First-principles data

Formula, Space group, Case, experiment, Method, Result
Ba2H3Br, P-3m1, -, -, HSE06, calculated lowest direct bandgap 3.460 eV
C14H16As2S6, P-1, at 4 GPa, -, LDA, calculated lowest direct bandgap 0.664 eV
C7H6N4Te, P-1, -, -, DD-RSH-CAM, calculated lowest direct bandgap 3.834 eV
chalcopyrite CdSiAs2, -, at 4 GPa, "CdSiAs2 (chalcopyrite, I-42d) at ambient pressure: band gap 1.55 eV", HSE06, calculated lowest direct bandgap 1.690 eV
Cd4BeSe5, I-4, -, -, GGA-PBEsol, calculated lowest direct bandgap 0.952 eV
PtLi2H6, Fm-3m, "+2% uniaxial strain along [110], other dimensions held", -, LDA, calculated lowest direct bandgap 4.198 eV
monoclinic HfO2, P21/c, +3% shear strain between [010] and [001], "unstrained HfO2 (monoclinic, P21/c): smallest direct gap 5.61 eV (powder, 300 K, diffuse reflectance)", HSE06, calculated lowest direct bandgap 5.783 eV; reciprocal of the direction-averaged inverse hole effective mass 2.455 mₑ; energy relative to the unstrained structure 3.390 meV/atom; shear stress component 3.170 GPa
C4H5IN2O, P-1, -1.5% biaxial strain in the (010) plane, -, LDA, calculated lowest direct bandgap 3.523 eV
ordered PbSe0.5Te0.5, P4/mmm, -, "PbSe0.5Te0.5 (alloy, Fm-3m): band gap 0.3 eV (300 K, optical gap)", r²SCAN, calculated lowest direct bandgap 0.432 eV
CsCl-type CaO, -, at 6 GPa, "CaO (phase not stated) at ambient pressure: smallest direct gap 6.93 eV (85 K, from exciton states)", r2SCAN50, calculated lowest direct bandgap 8.398 eV
TiZn2Ag4GeS8, C2, on the lattice of Ag4Zn2TiGeSe8, -, mBJ, calculated lowest direct bandgap 1.903 eV
ordered Mo0.5W0.5S1.75Te0.25, P3m1, -, -, r²SCAN, calculated lowest direct bandgap 1.213 eV